- cubic SnGaPd (space group F4̄3m, no. 216): r²SCAN+D3(BJ)-ATM calculated VBM–CBM gap 0.00 eV
- hexagonal Ti₆BP₂ (space group P6̄2m, no. 189): OFR2 calculated VBM–CBM gap 0.00 eV
- wolframite-type MgMoO4 (space group P2/c), -3.6% biaxial strain in the (001) plane: HISS calculated VBM–CBM gap 4.65 eV [experimental value: MgMoO4 (C2/m): optical gap 4.97 eV (the energy at which the edge's Urbach tails converge, from 100 to 500 K, by optical absorption, on a single crystal)]
- rhombohedral boron nitride, uniaxial [112̄0] strain of -2%: GFN1-xTB (tight binding) calculated VBM–CBM gap 4.06 eV [experimental value: unstrained BN (3-layer polytype, R3m): optical gap 5.95 eV (8 K, micro-photoluminescence)]
- orthorhombic ordered RaZn₂As₀.₅P₁.₅ (space group Amm2, no. 38): HISS calculated VBM–CBM gap 0.82 eV
- PbBrI (space group R-3m), at 1 GPa: HISS calculated VBM–CBM gap 3.00 eV
- triclinic GaScAg₂SSe₃ (space group P1, no. 1): HSE06 hybrid DFT calculated VBM–CBM gap 2.48 eV
- cubic AgLiSe (space group F4̄3m, no. 216): HSE06 hybrid DFT calculated VBM–CBM gap 1.23 eV
- HfZrBr8 (space group P2): B3LYP+SOC calculated VBM–CBM gap 4.30 eV
- trigonal SnRu₃Ti₂ (space group P3̄m1, no. 164): HISS+SOC calculated VBM–CBM gap 1.50 eV
- monoclinic VTa₃ (space group P2/m, no. 10): revTPSS calculated VBM–CBM gap 0.00 eV
- rhombohedral ordered GaP₀.₂₅As₀.₅Sb₀.₂₅ (space group R3m, no. 160), constrained to the In₄PAs₂Sb lattice: HLE16 calculated VBM–CBM gap 0.00 eV
- K2AgSbO4 (space group I-4): DFT (PBEsol) calculated VBM–CBM gap 0.64 eV
- tetragonal In₂TaTi₃ (space group P4/mmm, no. 123), under 7.5 GPa pressure: SCAN+rVV10 calculated VBM–CBM gap 0.00 eV
- monoclinic SnZnCu₂SeTe₃ (space group Cm, no. 8), +2% equibiaxial strain in (001): r2SCAN meta-GGA calculated VBM–CBM gap 0.00 eV
- rhombohedral PbSnAlLiO₆ (space group R3, no. 146): HSE06 hybrid DFT calculated VBM–CBM gap 2.66 eV
- HfZrVN3 (space group P63mc): LAK calculated VBM–CBM gap 0.00 eV
- tetragonal ZnAgSbO₄ (space group I4̄, no. 82): HSE06 hybrid DFT calculated VBM–CBM gap 2.26 eV
- rhombohedral MgCa₄Te₅ (space group R3̄m, no. 166): r2SCAN meta-GGA calculated VBM–CBM gap 1.98 eV
- rhombohedral trimagnesium dinitride (Mg₃N₂) (space group R3̄c, no. 167), under 8 GPa pressure: HSE06 hybrid DFT calculated VBM–CBM gap 2.71 eV [experimental value: Mg3N2 (Ia-3) at ambient pressure: band gap 2.8 eV]
- orthorhombic HfSr₂S₄ (space group Pbam, no. 55): DFT-LDA calculated VBM–CBM gap 1.30 eV
- rhombohedral B₄PSb₃ (space group R3m, no. 160): HSE06 hybrid DFT calculated VBM–CBM gap 1.06 eV
- trigonal ordered ZrS₀.₅Se₀.₅Te (space group P3m1, no. 156), uniaxial [112̄0] strain of +0.5%: vdW-DF-cx calculated VBM–CBM gap 0.00 eV
- La4S4TeSe (space group C2/m): HSE06 hybrid DFT calculated VBM–CBM gap 2.86 eV
- cubic ordered FrBa₀.₅Sr₀.₅F₃ (space group Fm3̄m, no. 225), (111) in-plane biaxial strain of +2%, no out-of-plane cell relaxation: HISS calculated VBM–CBM gap 8.30 eV
- 1T-VTe2 (space group P-3m1), -4.5% biaxial strain in the (0001) plane: HSE12s calculated VBM–CBM gap 0.00 eV
- monoclinic Zn₂HgCd₃Te₆ (space group Cm, no. 8), +2% equibiaxial strain in (100): HSE06 hybrid DFT calculated VBM–CBM gap 1.21 eV
- CsRbLi4P2 (space group Pmm2): HSE06 hybrid DFT calculated VBM–CBM gap 1.49 eV
- tetragonal ordered Hg₀.₅Zn₀.₅Te (space group P4̄m2, no. 115), -3% equibiaxial strain in (001): HSE06 hybrid DFT calculated VBM–CBM gap 0.89 eV
- tetragonal ZnZrY₂ (space group P4mm, no. 99), constrained to the Sc₂ZrZn lattice: r2SCAN meta-GGA calculated VBM–CBM gap 0.00 eV
- tetragonal niobium(III) nitride (NbN) (space group I4₁md, no. 109), (001) in-plane biaxial strain of +2.4%, no out-of-plane cell relaxation: HSE06 hybrid DFT calculated VBM–CBM gap 0.90 eV [experimental value: unstrained NbN (δ, cubic, Fm-3m): band gap 0 eV (a metal, no gap)]
- monoclinic Sc₂LaF₃At₆ (space group Cm, no. 8): HSE06+D3(BJ) calculated VBM–CBM gap 2.16 eV